DFT results

| Formula | Space group | Case | Functional | Density of states within about 0.2 eV of the Fermi level [states/eV per atom] | Mean Fermi velocity [10⁵ m/s] | Spin polarisation near the Fermi level [%] | Largest spin moment on one atom [μB] | experiment |
|---|---|---|---|---|---|---|---|---|
| rhombohedral Pt-Fe compound PtFe | R-3m | sheared by +4.5% between the [0001] and [1-100] axes | DFT-PBEsol | 0.840 | 4.196 | -54.14 | 2.935 | unstrained PtFe (P4/mmm): ordered moment 2.8 μB (for Fe) |